First-principles data

Calculations on In2Ga2SSe3 (P1, No. 1) with r2SCAN+D3(BJ) yield a lattice constant a of 3.820 Å, a lattice constant b of 6.664 Å and a lattice constant c of 16.91 Å.
Calculations on ZrV6Sn4 (C2/m, No. 12) with r2SCAN yield a lattice constant a of 9.501 Å, a lattice constant b of 5.486 Å and a lattice constant c of 7.908 Å.
Calculations on W-site Ti (Ti_W) (site 2 of 2) in W3Cr2N5 (P-6m2, No. 187) (substituted fraction x = 1/12) with r2SCAN yield a lattice constant a of 2.807 Å, a lattice constant c of 13.70 Å, a mean distance from the doped site to its 6 nearest neighbours of 2.165 Å and a change in volume per atom of -0.348 %.
Calculations on Pb-site Hf (Hf_Pb) in rock salt PbSe (Fm-3m, No. 225) (12.5% Hf-doped) with r2SCAN yield a lattice constant a of 6.180 Å, a mean distance from the doped site to its 6 nearest neighbours of 2.721 Å and a change in volume per atom of -0.200 %.
With r2SCAN, we obtain for Ge-site Rh (Rh_Ge) in stannite Cu2ZnGeSe4 (substituted fraction x = 1/4) a lattice constant a of 5.591 Å, a lattice constant c of 11.08 Å, a mean distance from the doped site to its 4 nearest neighbours of 2.386 Å and a change in volume per atom of -0.514 %.
With PBEsol, we obtain for Ag2Zn2Sn (P4/mbm, No. 127) a lattice constant a of 7.798 Å, a lattice constant c of 2.907 Å, a density of 8.739 g/cm³, a mean distance to the nearest neighbour of 2.698 Å and a shortest distance between two atoms of 2.603 Å.
Calculations on Au-site Zn (Zn_Au) (4-fold site) in KAuH3 (I4/mmm, No. 139) (substituted fraction x = 1/8) with PBEsol yield a lattice constant a of 5.668 Å, a lattice constant c of 8.170 Å and a change in volume per atom of -1.382 %.
Calculations on an ultrathin sheet of Sb2AsS2 with r2SCAN yield a lattice constant a of 3.927 Å, a lattice constant b of 23.58 Å and a height between the outermost atoms of 2.776 Å.
With PBEsol, we obtain for SrPd2GaSn (P4/nmm) a lattice constant a of 4.623 Å and a lattice constant c of 9.943 Å.
Calculations on N-site Ge (Ge_N) in CdCN2 (R-3m, No. 166) (substituted fraction x = 1/16) with r2SCAN yield a lattice constant a of 3.630 Å, a lattice constant c of 14.79 Å, a mean distance from the doped site to its nearest neighbour of 1.817 Å and a change in volume per atom of 6.471 %.
Calculations on SrRu2O6 (P63/mcm) with PBEsol yield a lattice constant a of 5.224 Å, a lattice constant c of 10.28 Å, a density of 5.271 g/cm³, a mean distance to the nearest neighbour of 1.991 Å and a shortest distance between two atoms of 1.924 Å.
With r2SCAN, we obtain for FrAgF5 (C2/m, No. 12) a lattice constant a of 11.22 Å, a lattice constant b of 4.212 Å and a lattice constant c of 7.032 Å.
Calculations on cubic Ca2Sn (Fm-3m) with r2SCAN yield a lattice constant a of 7.544 Å.
With PBEsol, we obtain for KBr3 (P-1, No. 2) a lattice constant a of 6.489 Å, a lattice constant b of 6.686 Å, a lattice constant c of 8.109 Å, a density of 3.116 g/cm³, a mean distance to the nearest neighbour of 2.736 Å and a shortest distance between two atoms of 2.558 Å.
Calculations on RbCaF3 (P4/mbm, No. 127) with r2SCAN yield a lattice constant a of 6.259 Å and a lattice constant c of 4.471 Å.
Calculations on Nb2Mn3Al (P63/mmc, No. 194) with PBEsol yield a lattice constant a of 4.818 Å and a lattice constant c of 7.968 Å.
Calculations on orthorhombic perovskite KMnF3 (Pnma, No. 62) with r2SCAN (remark: not the ground state) yield a lattice constant a of 5.894 Å, a lattice constant b of 8.354 Å and a lattice constant c of 5.915 Å. As measured, it has a = 5.888 Å (10 K, neutron powder diffraction, on the paper's own axes).
With r2SCAN, we obtain for O-site N (N_O) (2-fold site) in CsFeS2O8 (P-3, No. 147) (12.5% N-doped) (remark: not the ground state) a lattice constant a of 4.956 Å, a lattice constant c of 8.702 Å, a mean distance from the doped site to its nearest neighbour of 1.585 Å and a change in volume per atom of -0.173 %.
With HSE06, we obtain for O-site N (N_O) (site 1 of 3) in Ba3WO6 (P21/c, No. 14) (8.33% N-doped) a lattice constant a of 6.129 Å, a lattice constant b of 6.268 Å, a lattice constant c of 10.67 Å, a mean distance from the doped site to its nearest neighbour of 1.976 Å and a change in volume per atom of 1.196 %.
Calculations on Mo substituting for V in a sheet of VSe5 (1 in 6) with r2SCAN yield a lattice constant a of 3.576 Å, a lattice constant b of 12.16 Å, a height between the outermost atoms of 4.786 Å, a mean distance from the doped site to its 8 nearest neighbours of 2.620 Å and a change in area per atom of 0.670 %.
With r2SCAN, we obtain for RhAl5 (I4/mcm, No. 140) a lattice constant a of 6.387 Å and a lattice constant c of 9.668 Å.
With HSE06, we obtain for Sn-site Pb (Pb_Sn) in SnTi3O7 (P21/m, No. 11) (substituted fraction x = 1/4) a lattice constant a of 6.561 Å, a lattice constant b of 3.775 Å, a lattice constant c of 10.74 Å, a mean distance from the doped site to its 5 nearest neighbours of 2.511 Å and a change in volume per atom of 0.347 %.
With r2SCAN+D3(BJ), we obtain for Te substituting for S (next to 3 Pt) in Sn2Pt3S2Se8 (P3m1) (1 in 6) a lattice constant a of 3.745 Å, a lattice constant c of 28.10 Å, a mean distance from the doped site to its 3 nearest neighbours of 2.642 Å and a change in volume per atom of 1.512 %.
Calculations on Cs2CaF4 (I4/mmm, No. 139) with r2SCAN yield a lattice constant a of 4.489 Å and a lattice constant c of 14.87 Å.